{"compound": "pyrochlore Y₂Mn₂O₇", "system": "ε_biax = +0.75% in the (001) plane", "method": "SCAN", "largest on-site spin moment [μB]": 2.797}
{"compound": "LiLaW2S8", "space_group": "I-4", "method": "RPBE", "electron band mass [m0]": 1.00}
{"compound": "BaNi₂AsSb", "space_group": "I4mm", "method": "DFT (PBEsol)", "volume per atom [Å³ per atom]": 21}
{"compound": "ilmenite NiTiO3", "space_group": "R-3", "system": "+2.4% biaxial strain in the (0001) plane, other dimensions held", "method": "rigid-ion Morse (force field)", "E_strain [meV atom⁻¹]": 16.54, "mean biaxial stress (tension positive) [GPa]": 10.07}
{"compound": "Ga₄TeSeS₂", "space_group": "P3m1", "method": "PET-OMAD-S+D3(BJ) (machine-learned potential)", "remark": "without LO-TO splitting", "highest-frequency Γ mode without LO–TO splitting [1/cm]": 337}
{"compound": "barium aluminum silicide (Ba₃Al₂Si₂)", "space_group": "Immm", "method": "vdW-DF-C09", "volume per atom [Å³ per atom]": 30, "experiment": "volume 29.86 Å³/atom (diffraction)"}
{"compound": "lead titanium molybdenum oxide (Pb₂TiMoO₆)", "space_group": "I4/m", "method": "CHGNet 0.3.0 (machine-learned potential)", "elastic tensor component C11 [GPa]": 185.5, "elastic tensor component C12 [GPa]": 107.9, "elastic tensor component C13 [GPa]": 115.3, "elastic tensor component C33 [GPa]": 234.2, "elastic tensor component C44 [GPa]": -31.23}
{"compound": "Ga₄TeSe₂S", "space_group": "P3m1", "method": "GW (G₀W₀@PBEsol)", "computed bandgap energy [eV]": 1.1}
{"compound": "nickel selenide (NiSe)", "system": "sheet, +1% in-plane biaxial strain", "method": "DFT (PBE)", "DOS within ~0.2 eV of E_F [states/eV per atom]": 1.285, "E_strain [meV atom⁻¹]": 0.512, "mean in-plane 2D stress (positive = tensile) [N/m]": 0.381}
{"compound": "titanium niobium carbide (TiNb₅C₅)", "space_group": "Cm", "method": "DFT (PBE)", "mean distance between the titanium site and the 5 closest atoms [Å]": 2.177}
{"compound": "tantalum niobium molybdenum phosphide (TaNbMo₂P₄)", "space_group": "P3m1", "method": "DFT (PBE)", "volume per atom [Å³ per atom]": 15}
{"compound": "RbCdF3", "space_group": "Pm-3m", "system": "-2.25% biaxial strain in the (110) plane, other dimensions held", "method": "DFT (PBE)", "electron band mass [m0]": 0.43}